First-principles data

Formula & Symmetry & System & expt. & Theory & Result \\
\hline
CaMnO3 & Pnma & (100) surface & - & r2SCAN & surface energy per unit area 1.36 J/m2 \\
KMo₃S₃ & P6₃/m & - & - & r2SCAN, for the best-conducting or the mean polarisation & photon energy for an interband contribution of 1 to the imaginary permittivity (light polarized along the best-conducting direction or polarization-averaged) 2.08 eV; lowest plasmon energy (best-conducting or mean polarization) 0.84 eV \\
NdHfSi₄C₂N₅ & Cc & - & - & r2SCAN & volume 11.5 Å^3/atom \\
Sc₆Au₅ & Immm & (112)-oriented surface & - & r2SCAN & WF 3.33 eV \\
TlAg₂RhO₄ & P3̄1m & temperature: 300, grain: 50, mass of: Tl, mass: 114.8 & - & Boltzmann equation in r2SCAN, with Tl's mass set to 114.8 & coherence fraction κ_C/(κ_P + κ_C) at room temperature from r2SCAN BTE calculations with one element's mass modified 4.70 %; relative weight of four-phonon processes in the scattering of heat-conducting phonons at room temperature after changing the mass of one atomic species (r2SCAN Boltzmann transport) 18.9 %; phonon mean free path at 50% cumulative lattice thermal conductivity at room temperature (BTE, r2SCAN, one element's mass changed) 28.0 nm; lattice thermal conductivity along the a axis at room temperature from the Boltzmann transport equation in r2SCAN with the atomic mass of one element changed 8.41 W/(m K); b-axis lattice thermal conductivity at room temperature (BTE, r2SCAN) with the atomic mass of one element changed 8.41 W/(m K); lattice thermal conductivity along the c axis at room temperature (BTE, r2SCAN, one element's mass modified) 6.05 W/(m K) \\
Ca₆PbN₂Se & Fm3̄m & temperature: 600, bands: hse06, carriers: holes, doping: 19 & - & r2SCAN's bands fitted to HSE06's (with spin-orbit coupling) & HSE06+SOC band gap of the bands used 0.63 eV \\
Os₃P₃Te₂Se & P2₁/c & - & - & r2SCAN+rVV10 & net magnetic moment μ 0.00 Bohr magnetons per atom \\
yttrium zirconate & P1̄ & - & - & DD-r2SCANH with spin-orbit coupling & calculated band gap 6.22 eV \\
Ni3S2 & R32 & no spin & Ni3S2 (R32): volume = 13.60 Å³/atom (diffraction) & r2SCAN & volume 13.1 Å^3/atom \\
HfFeSb & F4̄3m & double counting: fixed, bands: r2scan, kelvin: 600, wavelength: 5000 & - & r2SCAN+DMFT at 600 K with no U on the anions and a fixed double counting, paramagnetic, from the conductivity under 0.5 eV & DMFT plasma frequency from the optical conductivity below 0.5 eV 3.00 eV \\
Nb3Sb2Te5 & I-43m & no spin & - & r2SCAN+rVV10 & volume 23.9 Å^3/atom \\
InSiPS & Cmc2₁ & - & - & HSE06 & smallest vertical energy difference, up to 5 eV, between the electron band and the next band near the conduction band edge in HSE06 0.45 eV; limited electron density-of-states effective mass (HSE06) 0.57 mₑ \\
Mo3Tc2Si3 & I4/m & - & - & r2SCAN & bulk modulus B 263 GPa \\
beta-arsenic tritelluride & R3̄m & - & As2Te3 (C2/m): formation enthalpy = -38 kJ/mol, or -0.0788 eV/atom & rev-vdW-DF2 & formation energy from the elements -0.01 eV/atom \\
TbCuS2 & P21/c & - & volume = 18.56 Å³/atom (diffraction) & r2SCAN & volume 18.6 Å^3/atom \\
KIn₃Se₃ & Pnnm & - & - & r2SCAN & calculated Kane energy E_P of the lowest direct interband transition 0.50 eV \\
SrLaZnTl & F4̄3m & - & - & r2SCAN & formation energy from the elements -0.39 eV/atom \\
AgCu2TaS4 & P-42m & - & - & r2SCAN+rVV10 & net magnetic moment μ 0.00 Bohr magnetons per atom \\
half-Heusler HfCoBi & F-43m & gap: G0W0, wavelength: 365, period: 100, width: 30, height: 150 & - & r2SCAN with the gap of G₀W₀@r2SCAN, with independent particles & film refractive index at 365 nm 4.14; imaginary refractive index k of the film at 365 nm 3.06 \\
MgSnVO3F3 & P21/c & - & - & r2SCAN & volume 11.4 Å^3/atom \\
delafossite CuRhO2 & R-3m & temperature: 100 & - & r2SCAN & c-axis lattice thermal conductivity at 100 K from the Boltzmann transport equation with r2SCAN 348.79 W/(m K) \\
boron arsenide & P4₂/mnm & carriers: holes & - & a model fitted to full electron-phonon transport (PBEsol, on bands fitted to HSE06's, with spin-orbit coupling) & highest direction-averaged hole power factor (PF), modeled by a fit to full matrix elements 68 μW/(cm K²) \\
cuprous chromite & R3̄m & temperature: 300 & - & Boltzmann equation in r2SCAN+U & mean phonon Γ/ω at room temperature (r2SCAN+U BTE) 0.93 %; κ_C/(κ_P + κ_C) at room temperature (r2SCAN+U phonon BTE) 0.22 % \\
sodium tantalum oxide & R3̄c & (011̄2)-oriented surface & - & r2SCAN & IP 5.59 eV \\
ZnGa₂SnP₄ & I4̄2m & temperature: 300 & - & Boltzmann equation in the hybrid HSE06 & average lattice thermal conductivity at room temperature from the Boltzmann transport equation (HSE06) 50.37 W/(m K); lowest principal lattice thermal conductivity (LTC) at room temperature from an HSE06 phonon BTE calculation 49.38 W/(m K); max/min LTC anisotropy at room temperature (DFT-HSE06 + BTE) 1.03; HSE06-BTE average phonon linewidth normalized by frequency at room temperature 0.40 %; ratio of coherences' conductivity κ_C to total lattice thermal conductivity at room temperature (Boltzmann equation, HSE06) 0.17 % \\
Fe₅AlSi₄ & P4/mmm & (111)-oriented surface, no spin & - & r2SCAN & surface energy per unit area 2.53 J/m2 \\
ScAsSe2S & P63/m & - & - & r2SCAN+rVV10 & formation energy from the elements -1.09 eV/atom \\
Sr6Ni5O15 & P321 & - & - & r2SCAN+U & r2SCAN+U BTE phonon MFP at 50% thermal conductivity accumulation at room temperature 18.8 nm; r2SCAN+U BTE 4ph share of heat-carrying phonon scattering at room temperature 13.2 % \\
Na₄Li(CN₂)₂(N₃) & I4/mmm & - & - & r2SCAN & volume 12.1 Å^3/atom \\
CsCaLaNi₆P₆ & P4/nmm & (001)-oriented surface, no spin & - & r2SCAN & surface energy per unit area 0.36 J/m2 \\
Cs₂Si₂Te₂Se₃ & P2₁3 & temperature: 300 & - & Boltzmann equation in r2SCAN+rVV10 & average lattice thermal conductivity at room temperature from the Boltzmann transport equation with r2SCAN 0.19 W/(m K); κ_lat along the lowest-conductivity axis (T = 300 K, BTE, r²SCAN) 0.19 W/(m K); ratio of maximum to minimum directional lattice thermal conductivity at room temperature from the Boltzmann transport equation with the r2SCAN functional 1.00; mode-averaged phonon linewidth normalized by frequency at room temperature in r2SCAN with van der Waals corrections 5.6 % \\
LiGaSb₄ & F222 & - & - & r2SCAN+rVV10 & crystallographic density D_x 5.45 g/cm³; energy above the lowest-energy combination of other phases 72 meV/atom; cohesive energy 2.80 eV/atom \\